First-principles data

When CoNiCu (I4mm) is calculated with PET-OMat-S (machine-learned potential), the elastic constant C44 is 111.6 GPa, the polycrystalline Poisson's ratio ν (Hill average) is 0.307, the longitudinal sound velocity v_l (polycrystalline) is 5.558 km/s, the transverse sound velocity v_t of the polycrystalline aggregate is 2.932 km/s and the Debye temperature derived from elastic moduli is 436.9 K.

We ran PET-OMAD-S (machine-learned potential) on Hg3STe2 (P3m1) and found that its elastic constant C44 is 10.44 GPa, its polycrystalline Poisson's ratio ν (Hill average) is 0.367, its longitudinal sound velocity v_l (polycrystalline) is 2.787 km/s, its transverse sound velocity v_t of the polycrystalline aggregate is 1.276 km/s and its Debye temperature derived from elastic moduli is 135.6 K.

When Cd3F2Br4 (I4/mmm) is calculated with PET-MAD-S 1.6 (machine-learned potential), the elastic constant C44 is 1.69 GPa.

Experiment gives ZrN (Fm-3m) a C44 of 138 GPa (295 K, neutron scattering), a Poisson's ratio of 0.22 (sound velocity) and a Debye temperature of 515 K (B1, calorimetric, computed per mole of metal atoms only, low-temperature specific heat). We ran BLYP on B1 ZrN and found that its elastic constant C44 is 115.3 GPa, its polycrystalline Poisson's ratio ν (Hill average) is 0.249, its longitudinal sound velocity v_l (polycrystalline) is 7.776 km/s, its transverse sound velocity v_t of the polycrystalline aggregate is 4.497 km/s and its Debye temperature derived from elastic moduli is 638.4 K.

In experiments on CuI (F-43m), the C44 is 18.2 GPa (sphalerite), the longitudinal speed of sound is 2.797 km/s (zincblende, single crystal, 300 K, Hill average of single-crystal constants, ultrasonic pulse) and the Debye temperature is 165 K (from elastic constants, from the elastic constants measured by Hanson et al.). When zinc blende CuI is calculated with GFN1-xTB (tight binding), the elastic constant C44 is 24.23 GPa, the polycrystalline Poisson's ratio ν (Hill average) is 0.356, the longitudinal sound velocity v_l (polycrystalline) is 3.772 km/s, the transverse sound velocity v_t of the polycrystalline aggregate is 1.785 km/s and the Debye temperature derived from elastic moduli is 193.1 K.

When ordered PbHg3Se0.5S0.5Te3 (R3m) is calculated with PET-OMat-S (machine-learned potential), the elastic constant C44 is 2.18 GPa and the polycrystalline Poisson's ratio ν (Hill average) is 0.414.

When Al4NPAs2 (R3m) is calculated with GFN1-xTB (tight binding), the elastic constant C44 is 21.71 GPa.

We ran SevenNet-0 (machine-learned potential) on Ca2SbF (P4/mmm) and found that its elastic constant C44 is 16.66 GPa, its polycrystalline Poisson's ratio ν (Hill average) is 0.301, its longitudinal sound velocity v_l (polycrystalline) is 4.394 km/s, its transverse sound velocity v_t of the polycrystalline aggregate is 2.344 km/s and its Debye temperature derived from elastic moduli is 265.0 K.